Formula & Symmetry & Case & lab value & Method & Remark & Result \\
\hline
alpha-silicon nitride & - & +3% (0001) biaxial strain, out-of-plane dimension fixed & - & GFN1-xTB (tight binding) & doubtful & harmonic mean of the directional hole effective masses 2.668 m_0 \\
Ag$_2$TaNbO$_6$ & R3, #146 & - & - & HSE06@PBE & - & calculated energy gap 3.99 eV \\
NaMgLaMoO$_6$ & F$\bar{4}$3m, #216 & - & - & vdW-DF-cx & - & calculated E$_g$ (direct) 1.864 eV \\
chalcopyrite magnesium silicon arsenide & - & - & a = 5.908, c = 10.6 Å & DFT-PBEsol & - & mass density 3.591 g cm⁻³; mean nearest-neighbour (NN) spacing 2.425 Å; a 5.936 Å; unit-cell edge length c 10.62 Å; average distance from the Mg site to its 4 nearest neighbors 2.618 Å \\
MnNi$_3$Al$_2$ & P4/mmm, #123 & - & - & DFT-PBEsol & - & magnetic moment 0.70 μ_B/atom \\
InB$_2$AlN$_4$ & P$\bar{4}$m2, #115 & - & - & DFT (r2SCAN) & - & volume 9.0 Å³/atom \\
ZrSi$_5$C$_4$Ge$_2$ & Pmm2, #25 & - & - & PET-OMat-S (machine-learned potential) & - & formation energy per atom 0.14 eV per atom \\
Ti2CrN3 & P-3m1 & on the lattice of Ti2MoN3 & - & DFT-PBEsol & - & calculated energy gap 0.00 eV \\
BeLa$_2$Sb$_2$S & P$\bar{6}$m2, #187 & - & - & hybrid DFT (HSE06) & - & calculated E$_g$ (direct) 1.118 eV \\
BaSrHfSnO$_6$ & Pmmm, #47 & uniaxial strain ∥ [010]: +1.6% & - & DFT (r2SCAN) & - & calculated E$_g$ (direct) 4.234 eV \\
MgSiO3 & R3c & +3% uniaxial strain along [0001] & - & DFT-PBEsol & - & E$_{strained}$ − E$_{unstrained}$ 7.534 meV atom⁻¹; uniaxial stress (tension positive) 9.395 GPa \\
Y$_2$Sc$_2$InN$_5$ & R3m, #160 & - & - & AM05 & - & harmonic mean of the directional hole effective masses 0.418 m_0 \\